{"compound": "Sc₅N₄P", "space_group": "R3̄m", "method": "GGA-PBE", "remark": "without LO-TO splitting", "highest-frequency Γ mode without LO–TO splitting [cm^-1]": 589}
{"compound": "AlB2-type TiB2", "space_group": "P6/mmm", "system": "-3% biaxial strain in the (11-20) plane", "method": "GGA-PBEsol", "remark": "without LO-TO splitting", "highest-frequency Γ mode without LO–TO splitting [cm^-1]": 980}
{"compound": "ordered Mg₀.₅Hg₀.₅Se₀.₅Te₀.₅", "space_group": "R3m", "system": "-3% uniaxial strain along [1-100]", "method": "r²SCAN", "remark": "without LO-TO splitting", "highest-frequency Γ mode without LO–TO splitting [cm^-1]": 253}
{"compound": "ordered Cd₀.₅Hg₀.₅S", "space_group": "P3m1", "system": "-1.2% biaxial strain in the (10-10) plane", "method": "PET-OMAD-S (machine-learned potential)", "remark": "without LO-TO splitting", "highest-frequency Γ mode without LO–TO splitting [cm^-1]": 295}
{"compound": "c-zirconium(IV) oxide", "method": "GGA-PBEsol", "remark": "without LO-TO splitting", "highest-frequency Γ mode without LO–TO splitting [cm^-1]": 566, "observed": "ZrO2 (monoclinic, P21/c): highest zone-centre phonon 757 cm⁻¹ (highest Raman-active mode, Raman spectroscopy)"}
{"compound": "rock-salt CsCl", "space_group": "Fm-3m", "method": "GGA-PBEsol", "remark": "without LO-TO splitting", "highest-frequency Γ mode without LO–TO splitting [cm^-1]": 98, "observed": "CsCl (Pm-3m): highest zone-centre phonon 101 cm⁻¹ (film, far-infrared transmission)"}
{"compound": "orthorhombic barium diiodide", "space_group": "Pnma", "system": "+3% biaxial strain in the (001) plane", "method": "GGA-PBE", "remark": "without LO-TO splitting", "highest-frequency Γ mode without LO–TO splitting [cm^-1]": 98}
{"compound": "Co₄NiSi₁₀", "space_group": "Immm", "method": "MACE-MPA-0 (machine-learned potential)", "remark": "without LO-TO splitting", "highest-frequency Γ mode without LO–TO splitting [cm^-1]": 368}
{"compound": "AlCl₃ (aluminium trichloride)", "space_group": "C2/m", "system": "-1% biaxial strain in the (001) plane", "method": "PBE+D3(BJ)", "remark": "without LO-TO splitting", "highest-frequency Γ mode without LO–TO splitting [cm^-1]": 450}
{"compound": "LuYSc₂O₆", "space_group": "P4/mmm", "method": "GGA-PBE", "remark": "without LO-TO splitting", "highest-frequency Γ mode without LO–TO splitting [cm^-1]": 788}
{"compound": "Ca2TiSnO6", "space_group": "R3m", "method": "MACE-MPA-0 (machine-learned potential)", "remark": "without LO-TO splitting", "highest-frequency Γ mode without LO–TO splitting [cm^-1]": 807}
{"compound": "CsCl-type nickel monosilicide", "method": "GGA-PBEsol", "remark": "without LO-TO splitting", "highest-frequency Γ mode without LO–TO splitting [cm^-1]": 233, "observed": "NiSi (Pnma): highest zone-centre phonon 398 cm⁻¹ (film, Raman scattering at room temperature)"}
{"compound": "Al₆P₂As₃Sb", "space_group": "Cm", "system": "+1.6% uniaxial strain along [001]", "method": "r²SCAN", "remark": "without LO-TO splitting", "highest-frequency Γ mode without LO–TO splitting [cm^-1]": 400}
{"compound": "ordered MgSn₀.₅Ge₀.₅O₃", "space_group": "R3", "method": "rigid-ion Morse (force field)", "remark": "without LO-TO splitting", "highest-frequency Γ mode without LO–TO splitting [cm^-1]": 847}
{"compound": "ordered CdSe₀.₂Te₀.₈", "space_group": "I4/mmm", "method": "rev-vdW-DF2", "remark": "without LO-TO splitting", "highest-frequency Γ mode without LO–TO splitting [cm^-1]": 136}
{"compound": "ordered Cd₀.₂₅Mg₀.₇₅F₂", "space_group": "C2/m", "method": "GGA-PBEsol", "remark": "without LO-TO splitting", "highest-frequency Γ mode without LO–TO splitting [cm^-1]": 500}
{"compound": "ordered CoGe₀.₂₅Si₀.₇₅", "space_group": "R3", "system": "+1% uniaxial strain along [0001]", "method": "GGA-PBEsol", "remark": "without LO-TO splitting", "highest-frequency Γ mode without LO–TO splitting [cm^-1]": 426}
{"compound": "Li2Ga2SeTe3", "space_group": "Fmm2", "method": "MACE-MPA-0 (machine-learned potential)", "remark": "without LO-TO splitting", "highest-frequency Γ mode without LO–TO splitting [cm^-1]": 228}
{"compound": "cubic perovskite lead metagermanate", "method": "GGA-PBE", "remark": "without LO-TO splitting", "highest-frequency Γ mode without LO–TO splitting [cm^-1]": 500}
{"compound": "zinc-blende indium monoantimonide", "space_group": "F4̄3m", "method": "r²SCAN+D3(BJ)", "remark": "without LO-TO splitting", "highest-frequency Γ mode without LO–TO splitting [cm^-1]": 179, "observed": "highest zone-centre phonon 179.6 cm⁻¹ (zincblende, 300 K, polarized micro-Raman)"}
{"compound": "InGa₂Sb₂As", "space_group": "I4̄m2", "method": "PET-OMAD-S (machine-learned potential)", "remark": "without LO-TO splitting", "highest-frequency Γ mode without LO–TO splitting [cm^-1]": 226}
{"compound": "B₂NP", "space_group": "R3m", "system": "+2% biaxial strain in the (0001) plane, other dimensions held", "method": "DFT-LDA", "remark": "without LO-TO splitting", "highest-frequency Γ mode without LO–TO splitting [cm^-1]": 1009}
{"compound": "ordered SrZr₀.₅Ti₀.₅O₃", "space_group": "Fm3̄m", "system": "on the lattice of Ba2ZrTiO6", "method": "GGA-PBE", "remark": "without LO-TO splitting", "highest-frequency Γ mode without LO–TO splitting [cm^-1]": 755}
{"compound": "3R-tungsten(IV) sulfide", "space_group": "R3m", "system": "-3% biaxial strain in the (0001) plane", "method": "PBE+D3(BJ)", "remark": "without LO-TO splitting", "highest-frequency Γ mode without LO–TO splitting [cm^-1]": 444, "observed": "unstrained WS2 (P63/mmc): highest zone-centre phonon 438.3 cm⁻¹ (powder, 300 K, infrared reflectance)"}
{"compound": "K₃Sb (tripotassium antimonide)", "space_group": "P6₃/mmc", "system": "-1% biaxial strain in the (0001) plane", "method": "GGA-PBEsol", "remark": "without LO-TO splitting", "highest-frequency Γ mode without LO–TO splitting [cm^-1]": 138}
{"compound": "Zn3InAlO6", "space_group": "R3m", "system": "+1% uniaxial strain along [0001]", "method": "GGA-PBEsol", "remark": "without LO-TO splitting", "highest-frequency Γ mode without LO–TO splitting [cm^-1]": 658}
{"compound": "ZnSnSeTe", "space_group": "R3m", "method": "SevenNet-l3i5 (machine-learned potential)", "remark": "doubtful: it relaxed to a cell whose proportions differ from the given one's by over 8%; without LO-TO splitting", "highest-frequency Γ mode without LO–TO splitting [cm^-1]": 187}
{"compound": "low cristobalite (silicon(IV) oxide)", "method": "GGA-PBE", "remark": "without LO-TO splitting", "highest-frequency Γ mode without LO–TO splitting [cm^-1]": 1113, "observed": "highest zone-centre phonon 1196 cm⁻¹ (powder, infrared spectroscopy)"}
{"compound": "NaBCl₄", "space_group": "Cmcm", "method": "PET-MAD-S 1.6 (machine-learned potential)", "remark": "without LO-TO splitting", "highest-frequency Γ mode without LO–TO splitting [cm^-1]": 684}
{"compound": "B20 CoSi", "space_group": "P213", "system": "+2% uniaxial strain along [001]", "method": "MACE-MPA-0 (machine-learned potential)", "remark": "without LO-TO splitting", "highest-frequency Γ mode without LO–TO splitting [cm^-1]": 412, "observed": "unstrained CoSi (B20 cubic, P213): highest zone-centre phonon 423.4 cm⁻¹ (single crystal, 40 K, inelastic neutron scattering)"}
{"compound": "LuGaO₃", "space_group": "P3m1", "system": "-3.6% biaxial strain in the (0001) plane", "method": "GGA-PBEsol", "remark": "without LO-TO splitting", "highest-frequency Γ mode without LO–TO splitting [cm^-1]": 715}
{"compound": "NiSBr", "space_group": "Pmmn", "method": "vdW-DF", "remark": "without LO-TO splitting", "highest-frequency Γ mode without LO–TO splitting [cm^-1]": 328}